| crystal | space group | system | functional | remark | ionization potential [eV] | measured |
|---|---|---|---|---|---|---|
| (11-20)-oriented wurtzite TeZn surface | - | d_slab = 8.5 Å | PBE | - | 5.32 | TeZn (F-43m): ionisation energy = 5.79 eV |
| ordered Cd0.5Zn0.5O | - | (11-20)-oriented slab, roughly 8 angstroms thick, using the ordered phase's crystallographic axes | PBE | - | 5.73 | - |
| (11-20)-oriented ordered PbS0.5Se0.5 surface | R-3m, #166 | d_slab = 8.5 Å | WC | - | 4.54 | - |
| MoTe2 | - | freestanding sheet | HSE06 | - | 5.20 | - |
| (010)-oriented LaO6Sc2Y surface | Cm, #8 | d_slab = 3.5 Å | HSE06 | - | 6.15 | - |
| (110)-oriented InSb surface | - | d_slab = 11.7 Å | TPSS | - | 4.53 | ionisation energy = 4.84 eV (single crystal, (110) face, 1x1 surface) |
| (11-20)-oriented BrPSbTl surface | R3m, #160 | d_slab = 4.0 Å | LDA | - | 4.89 | - |
| diamond-cubic Ge | Fd-3m | (111) surface, 6.7 Å film, hydrogen-capped | LDA | - | 4.19 | - |
| ordered Al0.5In0.25Ga0.25Te0.25Se0.75 | Cm, #8 | freestanding sheet, 1 monolayer | HSE06@PBE | doubtful | 6.18 | - |
| (0001)-oriented alpha-quartz O2Si surface | - | d_slab = 5.5 Å | PBEsol | - | 8.27 | O2Si (amorphous): ionisation energy = 9.4 eV |
| (11-20)-oriented AlO3Sc surface | R3c, #161 | d_slab = 10.2 Å | PBE | - | 6.65 | - |
| (11-20)-oriented BeCdSeTe surface | P3m1, #156 | d_slab = 12.5 Å | r2SCAN+rVV10 | - | 5.74 | - |
| PtS2 | P-3m1, #164 | freestanding sheet, 4-layer | PBE+D3(BJ) | - | 5.30 | - |
| ordered GaTe0.5Se0.5 | R3m, #160 | freestanding sheet, 2-layer | r2SCAN+D3(BJ) | doubtful | 5.78 | - |
| AlBN2 | Pmc21 | (010) surface, 10.0 Å film | HSE06@PBE | - | 6.13 | - |
| ordered In0.5Ga0.5Se | P6_3mc, #186 | freestanding sheet, 2-layer | PBE+D3(BJ) | doubtful | 5.41 | - |
| (010)-oriented beta-NaFeO2-type GeN2Zn surface | - | d_slab = 16.0 Å | PBEsol | - | 6.04 | - |
| (11-20)-oriented CaCd2P2 surface | P-3m1, #164 | d_slab = 6.5 Å | r2SCAN | - | 4.63 | - |
| alpha-PbO2-type SnO2 | Pbcn | (001) surface, 10.5 Å film | PBEsol | - | 7.33 | SnO2 (rutile, P42/mnm): ionisation energy = 8.5 eV |
| (001)-oriented rutile HfO2 surface | - | d_slab = 11.3 Å | PBE | - | 5.46 | - |
| (010)-oriented AsGaIn2Sb2 surface | Imm2, #44 | d_slab = 13.3 Å | r2SCAN | - | 4.64 | - |
| (010)-oriented N2ScY surface | C2/m, #12 | d_slab = 5.0 Å | RPBE | - | 2.43 | - |
| (100)-oriented AlIn2P2Sb surface | Imm2, #44 | d_slab = 8.4 Å | PBEsol+D3(BJ) | - | 4.88 | - |
| AlN | F-43m | (110) surface, 4.6 Å film | PBE+D3 | - | 5.23 | AlN (P63mc): ionisation energy = 9.5 eV (air-exposed epitaxial film, unchanged after sputter and anneal, synchrotron ARUPS) |
| OSn | - | freestanding sheet | r2SCAN | doubtful: it relaxed to a cell whose proportions differ from the given one's by over 8% | 5.67 | - |
| (0001)-oriented O3Sc2 surface | R-3c, #167 | d_slab = 9.6 Å | PBE | - | 8.03 | - |
| (11-20)-oriented CuPt-ordered GaAs0.5Sb0.5 surface | R3m, #160 | d_slab = 4.2 Å | PBEsol | - | 5.06 | - |
| (11-20)-oriented ordered In0.5Ga0.5P0.5Sb0.5 surface | P3m1, #156 | d_slab = 6.3 Å | PBEsol | - | 4.91 | - |
| BiI3 | P-31m, #162 | freestanding sheet, 2-layer | HSE06 | - | 6.96 | BiI3 (R-3): ionisation energy = 6 eV (film, ultraviolet photoelectron spectroscopy) |
| YLuO3 | P3m1 | (11-20) surface, 3.6 Å film | revPBE | - | 4.28 | - |
| Ge8S2Te5Se | - | sheet | PBEsol | doubtful | 4.14 | - |
| HfS4Sn | C2/m, #12 | freestanding sheet, 2-layer | rev-vdW-DF2 | - | 6.70 | - |